First-principles data

Q: What does PBEsol give for orthorhombic RuTa₃ (space group Cmcm, orthorhombic)?
A: The volume per atom is 16.4 Å3/atom.

Task: estimate the Stillinger-Weber (force field) result for tetragonal ordered ZnSe₀.₅S₀.₅ (space group P-4m2, tetragonal) (superlattice, 3/3 stacking).
Answer: volume per atom 21.3 Å3/atom

Q: What does HSE06 give for tetragonal BaGaGe₂Pt (space group I4mm, tetragonal)?
A: The volume per atom is 21.7 Å3/atom.

Q: What does r²SCAN give for tetragonal FePtRh (space group I4mm, tetragonal) (remark: not the ground state; doubtful)?
A: The volume per atom is 14.1 Å3/atom.

Task: estimate the PBEsol result for chalcopyrite ZnSiP2 (space group I-42d).
Answer: volume per atom 18.7 Å3/atom

Task: estimate the PBEsol result for L12 Pt3Pb (space group Pm-3m).
Answer: volume per atom 16.8 Å3/atom
Measurements on Pt3Pb (Pm-3m) find a volume of 16.71 Å³/atom (diffraction).

Q: What does r²SCAN give for chalcopyrite copper aluminum disulfide (space group I-42d, tetragonal)?
A: The volume per atom is 18.3 Å3/atom.
Experiment gives CuAlS2 (I-42d) a volume of 18.57 Å³/atom (diffraction).

Q: What does PBEsol give for tetragonal La₂MgN₂ (space group I4/mmm, tetragonal)?
A: The volume per atom is 18.9 Å3/atom.

Task: estimate the PET-OMat-S (machine-learned potential) result for orthorhombic N₂TaTiVZr (space group Pma2, orthorhombic) (superlattice, 2/2 stacking).
Answer: volume per atom 12.9 Å3/atom

Task: estimate the PBEsol result for orthorhombic gallium (space group Cmcm, orthorhombic).
Answer: volume per atom 17.9 Å3/atom
Measurements on it find a volume of 18.68 Å³/atom (257 K, diffraction).

Q: What does LAK give for rhombohedral CsPPb (space group R3m, rhombohedral)?
A: The volume per atom is 37.9 Å3/atom.

Q: What does PBEsol give for trigonal K₆OSSe (space group P-3m1, trigonal) (superlattice, 2/2 stacking)?
A: The volume per atom is 27.1 Å3/atom.